{"formula": "ordered Cs0.25Rb0.75I", "sg": "#65", "xc": "r2SCAN + spin-orbit coupling", "r2SCAN band gap with spin-orbit coupling [eV]": 4.20}
{"formula": "2H-CuScO2", "sg": "#194", "experimental value": "CuScO2 (phase not stated): band gap 3.5 eV", "xc": "r2SCAN + spin-orbit coupling", "r2SCAN band gap with spin-orbit coupling [eV]": 2.56}
{"formula": "Li3LuBr6", "sg": "#5", "xc": "r2SCAN + spin-orbit coupling", "r2SCAN band gap with spin-orbit coupling [eV]": 4.77}
{"formula": "RbBiCu2Cl6", "sg": "R-3", "xc": "r2SCAN + spin-orbit coupling", "r2SCAN band gap with spin-orbit coupling [eV]": 1.47}
{"formula": "ZrGeF6", "sg": "#67", "xc": "r2SCAN + spin-orbit coupling", "r2SCAN band gap with spin-orbit coupling [eV]": 4.86}
{"formula": "Pb2GeI6", "sg": "#166", "xc": "r2SCAN + spin-orbit coupling", "r2SCAN band gap with spin-orbit coupling [eV]": 1.81}
{"formula": "Rb3Lu(PO4)2", "sg": "#164", "xc": "r2SCAN + spin-orbit coupling", "r2SCAN band gap with spin-orbit coupling [eV]": 5.52}
{"formula": "Sr2CdWO6", "sg": "P21/c", "xc": "r2SCAN + spin-orbit coupling", "r2SCAN band gap with spin-orbit coupling [eV]": 3.53}
{"formula": "LiLa3SnS7", "sg": "#173", "experimental value": "band gap 2.4 eV (hexagonal)", "xc": "r2SCAN + spin-orbit coupling", "r2SCAN band gap with spin-orbit coupling [eV]": 2.44}
{"formula": "Ba2Y2Ge4O13", "sg": "#15", "xc": "r2SCAN + spin-orbit coupling", "r2SCAN band gap with spin-orbit coupling [eV]": 4.39}
{"formula": "Lu2GeO5", "sg": "#14", "xc": "r2SCAN + spin-orbit coupling", "r2SCAN band gap with spin-orbit coupling [eV]": 4.10}
{"formula": "half-Heusler ScPdSb", "experimental value": "band gap 0.23 eV", "xc": "r2SCAN + spin-orbit coupling", "r2SCAN band gap with spin-orbit coupling [eV]": 0.27}
{"formula": "CsAlF4·2H2O", "sg": "C2/c", "xc": "r2SCAN + spin-orbit coupling", "r2SCAN band gap with spin-orbit coupling [eV]": 7.33}
{"formula": "SrYAuTe2Se", "sg": "Cmcm", "xc": "r2SCAN + spin-orbit coupling", "r2SCAN band gap with spin-orbit coupling [eV]": 0.94}
{"formula": "HfNF", "sg": "#14", "xc": "r2SCAN + spin-orbit coupling", "r2SCAN band gap with spin-orbit coupling [eV]": 2.92}
{"formula": "Rb2Li2TeSe", "sg": "#99", "xc": "r2SCAN + spin-orbit coupling", "r2SCAN band gap with spin-orbit coupling [eV]": 2.67}
{"formula": "Rb2Y2SeS3", "sg": "#156", "xc": "r2SCAN + spin-orbit coupling", "r2SCAN band gap with spin-orbit coupling [eV]": 2.28}
{"formula": "C4H9NO3", "sg": "#19", "xc": "r2SCAN + spin-orbit coupling", "r2SCAN band gap with spin-orbit coupling [eV]": 5.61}
{"formula": "C32H34N2O2S2", "sg": "#2", "xc": "r2SCAN + spin-orbit coupling", "r2SCAN band gap with spin-orbit coupling [eV]": 0.66}
{"formula": "C11H10Cl2N2O9", "sg": "P21212", "xc": "r2SCAN + spin-orbit coupling", "r2SCAN band gap with spin-orbit coupling [eV]": 3.26}
{"formula": "Rb2AgAlSb2", "sg": "#72", "xc": "r2SCAN + spin-orbit coupling", "r2SCAN band gap with spin-orbit coupling [eV]": 0.40}
{"formula": "C12H10BrNO", "sg": "P-1", "xc": "r2SCAN + spin-orbit coupling", "r2SCAN band gap with spin-orbit coupling [eV]": 2.61}
{"formula": "C16H18ClN3O", "sg": "#2", "xc": "r2SCAN + spin-orbit coupling", "r2SCAN band gap with spin-orbit coupling [eV]": 2.58}
{"formula": "Ra2SeS", "sg": "R-3m", "xc": "r2SCAN + spin-orbit coupling", "r2SCAN band gap with spin-orbit coupling [eV]": 2.47}
{"formula": "InGa2Sb3", "sg": "#9", "xc": "r2SCAN + spin-orbit coupling", "r2SCAN band gap with spin-orbit coupling [eV]": 0.11}
{"formula": "Ga3O3N", "sg": "Pm", "xc": "r2SCAN + spin-orbit coupling", "r2SCAN band gap with spin-orbit coupling [eV]": 1.59}
{"formula": "Cs4CaCd3F12", "sg": "#229", "xc": "r2SCAN + spin-orbit coupling", "r2SCAN band gap with spin-orbit coupling [eV]": 4.73}
{"formula": "La2ONAt", "sg": "#12", "xc": "r2SCAN + spin-orbit coupling", "r2SCAN band gap with spin-orbit coupling [eV]": 2.57}
{"formula": "Sr4BiO(PO4)3", "sg": "P21/m", "xc": "r2SCAN + spin-orbit coupling", "r2SCAN band gap with spin-orbit coupling [eV]": 3.98}
{"formula": "RbK3Au2Bi2", "sg": "Pm", "xc": "r2SCAN + spin-orbit coupling", "r2SCAN band gap with spin-orbit coupling [eV]": 1.02}
{"formula": "C2H10N2O6P2Zn2", "sg": "#14", "xc": "r2SCAN + spin-orbit coupling", "r2SCAN band gap with spin-orbit coupling [eV]": 5.84}
{"formula": "C10H7ClO", "sg": "#33", "xc": "r2SCAN + spin-orbit coupling", "r2SCAN band gap with spin-orbit coupling [eV]": 2.71}